DFT results

When L12 PdCu3 [Pm-3m] (at 3 GPa) is calculated with PET-MAD-S 1.6 (machine-learned potential), the lowest ω_opt(Γ) (< 0 if imaginary) is 140.4 cm^-1.

When the Ca-La-Ru-Cu compound CaLaRuCu [#38] is calculated with r2SCAN meta-GGA, the lowest ω_opt(Γ) (< 0 if imaginary) is 63.48 cm^-1.

When Al₃As₂GaN₂ [#156] is calculated with HSE06 hybrid DFT, the lowest ω_opt(Γ) (< 0 if imaginary) is 57.46 cm^-1.

When titanium iridium cobalt germanide (TiIrCoGe) [#119] is calculated with SG4, the lowest ω_opt(Γ) (< 0 if imaginary) is 121.9 cm^-1.

We ran PET-MAD-S 1.6 (machine-learned potential) on CsNS₃ [#160] and found that its lowest ω_opt(Γ) (< 0 if imaginary) is 58.41 cm^-1.

When Ca2AuZn2 [Immm] is calculated with r2SCAN meta-GGA, the lowest ω_opt(Γ) (< 0 if imaginary) is 62.19 cm^-1, the dimensionless electron–phonon coupling λel-ph is 0.412 and the average distance an electron travels between collisions at room temperature is 7.330 nm.

We ran r2SCAN meta-GGA on HfTi2AlB [P4/mmm] and found that its lowest ω_opt(Γ) (< 0 if imaginary) is 163.9 cm^-1.

We ran r2SCAN meta-GGA on AlKO₄Si [#82] ((110) in-plane biaxial strain of +1.2%) and found that its lowest ω_opt(Γ) (< 0 if imaginary) is 71.21 cm^-1, its ε∞ (isotropic average) is 2.249 and its directionally averaged long-wavelength refractive index is 1.500. When unstrained AlKO4Si (kalsilite, P63) is measured, the refractive index is 1.54 (at 589 nm, single listed value).

We ran r²SCAN+D3(BJ) on Sb₂Se₂Te [#160] (uniaxially strained by -3% along [0001]) and found that its lowest ω_opt(Γ) (< 0 if imaginary) is 47.00 cm^-1.

We ran MACE-MPA-0+D3(BJ) (machine-learned potential) on O₆PbSSr [#149] and found that its lowest ω_opt(Γ) (< 0 if imaginary) is 74.65 cm^-1.

We ran MACE-MPA-0 (machine-learned potential) on the Mo-Ni-Ga compound MoNi₂Ga [#123] and found that its lowest ω_opt(Γ) (< 0 if imaginary) is 115.0 cm^-1.

When the V-Ga-Fe compound VGaFe₂ [#123] is calculated with DFT (PBEsol), the lowest ω_opt(Γ) (< 0 if imaginary) is 147.7 cm^-1.

We ran r2SCAN meta-GGA on strontium titanium zirconium oxide (Sr₃Ti₂ZrO₉) [#164] and found that its lowest ω_opt(Γ) (< 0 if imaginary) is 43.82 cm^-1, its ε∞ (isotropic average) is 5.059, its directionally averaged long-wavelength refractive index is 2.249 and its Δn (ne − no) is -0.003.

We ran HSE06 hybrid DFT on calcium copper zinc phosphide (Ca₃Cu₂Zn₂P₄) [#164] and found that its lowest ω_opt(Γ) (< 0 if imaginary) is 65.46 cm^-1.

When cesium lanthanum telluride (CsLaTe₂) [#160] is calculated with r2SCAN meta-GGA, the lowest ω_opt(Γ) (< 0 if imaginary) is 46.38 cm^-1, the average lattice thermal conductivity at room temperature is 1.443 W m⁻¹ K⁻¹, the κL perpendicular to c at room temperature is 1.696 W m⁻¹ K⁻¹, the c-axis phonon thermal conductivity κph at room temperature is 0.935 W m⁻¹ K⁻¹ and the direction-averaged lattice contribution to the thermal conductivity at room temperature with every element isotopically pure is 1.447 W m⁻¹ K⁻¹.

We ran r2SCAN meta-GGA on Ruddlesden–Popper Sr3Ti2O7 [I4/mmm] and found that its lowest ω_opt(Γ) (< 0 if imaginary) is 85.77 cm^-1, its ε∞ (isotropic average) is 4.904, its directionally averaged long-wavelength refractive index is 2.214 and its Δn (ne − no) is -0.044. In the lab, it shows an electronic permittivity of 4.7 (powder, infrared reflectivity fit).